compound; space group; case; expt.; functional; remark; result
W (tungsten); -; -; -; revPBE; -; "density of states within about 0.2 eV of the Fermi energy 0.456 states/eV per atom; mean Fermi velocity ⟨v_F⟩ 7.930 10⁵ m/s"
hexagonal Ni2AsSb; P-6m2; under 2 GPa; -; PBEsol+SOC; -; "density of states within about 0.2 eV of the Fermi energy 0.511 states/eV per atom; mean Fermi velocity ⟨v_F⟩ 5.761 10⁵ m/s"
monoclinic SnSi4C2Ge3; Cm; -; -; DFT (r2SCAN); -; density of states within about 0.2 eV of the Fermi energy 0.098 states/eV per atom
tetragonal NbTiN2; P4/mmm; -; -; DFT (PBEsol); -; "density of states within about 0.2 eV of the Fermi energy 0.441 states/eV per atom; mean Fermi velocity ⟨v_F⟩ 8.042 10⁵ m/s"
rhombohedral Hf2NP; R-3m; -; -; rev-vdW-DF2; -; "density of states within about 0.2 eV of the Fermi energy 0.198 states/eV per atom; mean Fermi velocity ⟨v_F⟩ 4.087 10⁵ m/s"
VFe; Pm-3m; -; shear modulus 65.6 GPa (ultrasonic pulse-echo); vdW-DF-cx; -; "density of states within about 0.2 eV of the Fermi energy 1.352 states/eV per atom; mean Fermi velocity ⟨v_F⟩ 2.783 10⁵ m/s; spin polarization around the Fermi energy 60.98 %; Hill-averaged shear modulus G_H 67.19 GPa; Young's modulus (Voigt–Reuss–Hill average) 184.8 GPa; c11 306.0 GPa"
TiTaO4; Cmmm; -; -; DFT (PBEsol); -; "density of states within about 0.2 eV of the Fermi energy 0.538 states/eV per atom; spin polarization around the Fermi energy 37.99 %; largest local spin magnetic moment μ_spin 0.306 Bohr magnetons"
CuZr2; C2/m; -3.6% biaxial strain in the (010) plane, other dimensions held; -; r2SCAN+rVV10; -; density of states within about 0.2 eV of the Fermi energy 0.891 states/eV per atom
tetragonal ZrSiTe (zirconium silicon telluride); P4/nmm; -; -; DFT (PBE); -; "density of states within about 0.2 eV of the Fermi energy 0.246 states/eV per atom; Hill-averaged shear modulus G_H 34.16 GPa; Young's modulus (Voigt–Reuss–Hill average) 78.82 GPa; c11 170.9 GPa; c12 32.52 GPa; c13 18.50 GPa"
SnGe; Cm; -; -; PBEsol+SOC; -; density of states within about 0.2 eV of the Fermi energy 0.434 states/eV per atom
Nb5S8; -; sheet; -; DFT (PBE); doubtful; density of states within about 0.2 eV of the Fermi energy 0.359 states/eV per atom
trigonal NbZrN2; P3m1; [0001]–[1-100] shear strain: +1.5%; -; DFT (PBEsol); -; "density of states within about 0.2 eV of the Fermi energy 0.707 states/eV per atom; mean Fermi velocity ⟨v_F⟩ 2.893 10⁵ m/s; strain energy 0.359 meV atom⁻¹; shear stress 0.577 GPa"
Ag2NiSn; Pm; +3.6% biaxial strain in the (001) plane, other dimensions held; -; DFT (PBE); -; "density of states within about 0.2 eV of the Fermi energy 0.423 states/eV per atom; strain energy 22.42 meV atom⁻¹; average in-plane stress (tensile positive) 5.174 GPa"
NiAl7; P-6m2; -; -; BLYP; -; density of states within about 0.2 eV of the Fermi energy 0.421 states/eV per atom
alpha′-Ag3In; Pm-3m; +1.5% isotropic strain within the (110) plane; -; revPBE+D3(BJ); -; "density of states within about 0.2 eV of the Fermi energy 0.283 states/eV per atom; mean Fermi velocity ⟨v_F⟩ 12.52 10⁵ m/s; strain energy 4.615 meV atom⁻¹; average in-plane stress (tensile positive) 2.632 GPa"
HfTiN2; P4/mmm; +1.6% uniaxial strain along [110], other dimensions held; -; DFT (r2SCAN); -; "density of states within about 0.2 eV of the Fermi energy 0.405 states/eV per atom; mean Fermi velocity ⟨v_F⟩ 7.499 10⁵ m/s; strain energy 4.772 meV atom⁻¹; tension-positive uniaxial stress 9.109 GPa"
RbSn2PCl6; P4/mmm; -; -; WC; -; density of states within about 0.2 eV of the Fermi energy 1.395 states/eV per atom
cubic LaAgO3; Pm-3m; -; -; LAK; -; density of states within about 0.2 eV of the Fermi energy 0.163 states/eV per atom
trigonal Ga3AlN3Sb; P3m1; -; -; DFT (PBE); -; density of states within about 0.2 eV of the Fermi energy 0.161 states/eV per atom
monoclinic Ti2PtPdSi4; Pm; -; -; revTPSS; -; density of states within about 0.2 eV of the Fermi energy 0.421 states/eV per atom
tetragonal Nd2FeScO6; P4/mmm; at the lattice parameters of La2FeScO6; -; DFT (r2SCAN); -; "density of states within about 0.2 eV of the Fermi energy 0.495 states/eV per atom; spin polarization around the Fermi energy 47.94 %"
monoclinic SnGe7; Cm; under 0.5 GPa; -; PBE+rVV10L; -; density of states within about 0.2 eV of the Fermi energy 0.043 states/eV per atom
rhombohedral NbZrCN; R3m; -; -; DFT (PBEsol); -; "density of states within about 0.2 eV of the Fermi energy 0.325 states/eV per atom; mean Fermi velocity ⟨v_F⟩ 6.755 10⁵ m/s"
cubic AgAl3; Pm-3m; -; -; optB88-vdW; -; "density of states within about 0.2 eV of the Fermi energy 0.346 states/eV per atom; mean Fermi velocity ⟨v_F⟩ 13.33 10⁵ m/s"
B1 silicon carbide; -; -; -; WC; -; density of states within about 0.2 eV of the Fermi energy 0.141 states/eV per atom
delta′-niobium nitride; -; +0.8% isotropic strain within the (0001) plane; -; TPSS; -; "density of states within about 0.2 eV of the Fermi energy 0.197 states/eV per atom; mean Fermi velocity ⟨v_F⟩ 4.780 10⁵ m/s"
rhombohedral Hf2Zr2C3N; R-3m; -1.2% isotropic strain within the (0001) plane; -; DFT (PBE); -; "density of states within about 0.2 eV of the Fermi energy 0.151 states/eV per atom; strain energy 6.217 meV atom⁻¹; average in-plane stress (tensile positive) -6.604 GPa"
WMoN; P2/m; -; -; DFT (PBE); -; density of states within about 0.2 eV of the Fermi energy 0.568 states/eV per atom
orthorhombic Co4HfZrSi4; Cmmm; -; -; DFT (PBEsol); -; density of states within about 0.2 eV of the Fermi energy 0.533 states/eV per atom
monoclinic FeCo2Ni; P2/m; -; -; WC; -; "density of states within about 0.2 eV of the Fermi energy 0.875 states/eV per atom; mean Fermi velocity ⟨v_F⟩ 2.974 10⁵ m/s; spin polarization around the Fermi energy -56.08 %; largest local spin magnetic moment μ_spin 2.545 Bohr magnetons"
rhombohedral CrPC; R-3m; under 2 GPa; -; vdW-DF-C09; -; density of states within about 0.2 eV of the Fermi energy 0.694 states/eV per atom
tetragonal FePtNi6; P4/mmm; under uniaxial strain of +2% in the [100] direction; -; DFT (PBEsol); -; "density of states within about 0.2 eV of the Fermi energy 1.262 states/eV per atom; spin polarization around the Fermi energy -62.32 %; largest local spin magnetic moment μ_spin 2.800 Bohr magnetons; strain energy 2.441 meV atom⁻¹; tension-positive uniaxial stress 3.620 GPa"